MgIn4ON4 in Imm2; HSE06; computed band gap 0.8 eV
tetragonal Zn$_3$BeTe$_4$ in #121; HSE06; computed band gap 2.8 eV
tetragonal Sr$_2$MgSe$_2$F$_2$ in #139; r2SCAN; computed band gap 3.0 eV
MgTaCN in P4/mmm; r2SCAN; computed band gap 0.0 eV
Y2Sc2Zr3Ta4C8 in C2/m; r2SCAN; computed band gap 0.0 eV
orthorhombic Rb$_6$NaLa$_3$Th$_2$O$_{12}$ in #58; r2SCAN; computed band gap 4.0 eV
tetragonal BaWS$_4$ in #88; HSE06; computed band gap 2.3 eV
hexagonal Y$_3$Sc$_2$Ge$_3$ in #193; revTPSS; computed band gap 0.0 eV
EuB2O4 in Pbcn; HSE06; computed band gap 2.5 eV
triclinic GdZr$_7$O$_{15}$F in #1; HSE06; computed band gap 5.3 eV
TcSnBi14As8S12 in No. 156; HSE06; computed band gap 0.8 eV
rhombohedral Pr$_3$SbSe$_3$ in #161; r2SCAN (remark: 4f levels left out); computed band gap 0.7 eV
triclinic Ca$_2$Zr$_3$O$_8$ in #2; r2SCAN; computed band gap 4.6 eV
BaFeO4 in Pnma; HSE06; computed band gap 3.4 eV
hexagonal BSe in #194; HSE06; computed band gap 2.4 eV
hexagonal Pr$_2$Pt$_6$Ga in #194; r2SCAN (remark: 4f levels left out); computed band gap 0.0 eV
Sc8InSeS11 in P-3m1; r2SCAN; computed band gap 0.0 eV
trigonal In$_2$Cr$_2$Ti$_7$N$_8$ in #164; r2SCAN; computed band gap 0.0 eV
GdCu11AlNb3O16 in P1; HSE06; computed band gap 2.1 eV
B20 RuGe; HSE06; computed band gap 0.6 eV [lab value: band gap 0.15 eV (B20 cubic, ceramic, electrical resistivity)]
monoclinic Y$_{11}$AgGa$_{20}$O$_{48}$ in #5; r2SCANh; computed band gap 1.6 eV
monoclinic KMgAl$_3$TiSi$_2$O$_{12}$ in #5; HSE06; computed band gap 5.1 eV
CuPd7S8 in P-4; r2SCAN; computed band gap 0.0 eV
orthorhombic ZrTe$_2$ in #62; r2SCAN; computed band gap 0.3 eV